{"formula": "WCaRa2O6", "sg": "Fm-3m", "case": "(110)-oriented surface, 6.0 Å thick layer", "xc": "hybrid DFT (HSE06)", "ionization energy [eV]": 5.77}
{"formula": "Ga4InBP6", "sg": "P1", "case": "neutral Ga vacancy (site 2 of 4), simulation box of 24 atoms", "xc": "DFT (PBEsol)", "calculated widest gap near the Fermi level [eV]": 0.410, "calculated gap between filled and empty levels [eV]": 0.000}
{"formula": "HfTe2", "sg": "P63mc", "case": "Sc substituting for Hf, 1 in 8", "xc": "vdW-DF-cx", "remark": "doubtful: it includes the strain energy of another functional's geometry", "substitution energy [eV]": -0.78}
{"formula": "Ag2CuIn4", "sg": "C2/m", "xc": "DFT (PBEsol)", "volume [Å³ per atom]": 20.6}
{"formula": "Zr2Ni4InGa", "sg": "P-3m1", "case": "(11-20) surface, 10.4 Å film", "xc": "DFT (PBEsol)", "density of states within about 0.2 eV of the Fermi level [states/eV per atom]": 0.772}
{"formula": "CoMg4", "sg": "C2/c", "case": "(001)-oriented surface, 3.9 Å thick layer", "xc": "rMS-RPBEl", "remark": "doubtful: it includes the strain energy of another functional's geometry", "surface energy [J/m²]": 0.88}
{"formula": "Mo3TaS7Se", "sg": "P3m1", "case": "Cl substituting for Se, substituted fraction x = 1/4", "xc": "rVV10", "substitution energy [eV]": 0.22}
{"formula": "Pt9In2Bi", "sg": "P4/mmm", "case": "neutral Pt vacancy (site 2 of 4), 24-atom cell, from the pure elements", "xc": "DFT (r2SCAN)", "formation energy [eV]": 0.83}
{"formula": "OsO2Cl2", "case": "I substituting for Cl in a sheet, substituted fraction x = 1/8", "xc": "DFT (PBEsol)", "lattice constant a [Å]": 3.695, "height between the outermost atoms [Å]": 4.998, "mean distance from the doped site to its nearest neighbour [Å]": 2.694, "change in area per atom [%]": 0.077}
{"formula": "A15 CoV3", "case": "W substituting for vanadium, substituted fraction x = 1/24", "xc": "hybrid DFT (HSE06)", "substitution energy [eV]": 0.74}
{"formula": "GaCaBa", "sg": "P4/nmm", "case": "(101)-oriented surface, 4.3 Å thick layer", "xc": "hybrid DFT (HSE06)", "density of states within about 0.2 eV of the Fermi level [states/eV per atom]": 0.896}
{"formula": "Ga2STe2", "sg": "Imm2", "xc": "DFT (PBEsol)", "volume [Å³ per atom]": 27.9}
{"formula": "layered perovskite strontium orthotitanate", "case": "Cu substituting for Ti, substituted fraction x = 1/5", "xc": "hybrid DFT (HSE06)", "calculated widest gap near the Fermi level [eV]": 1.811, "calculated gap between filled and empty levels [eV]": 0.859, "net spin moment of the cell [μB]": 1, "largest spin moment on one atom [μB]": 0.317, "measured": "undoped Sr2TiO4 (I4/mmm): band gap 3.25 eV (powder, photoelectrochemical photocurrent spectrum)"}
{"formula": "Ga3Mn2", "sg": "P4/m", "xc": "hybrid DFT (HSE06)", "calculated band gap [eV]": 0.00}
{"formula": "W2Ti2C3", "sg": "C2/m", "case": "(001)-oriented surface, 10.3 Å thick layer", "xc": "SCAN+rVV10", "work function [eV]": 4.17}
{"formula": "SrCa4Ag2", "sg": "P21/m", "xc": "DFT (r2SCAN)", "lattice constant a [Å]": 8.418, "lattice constant b [Å]": 6.901, "lattice constant c [Å]": 8.970}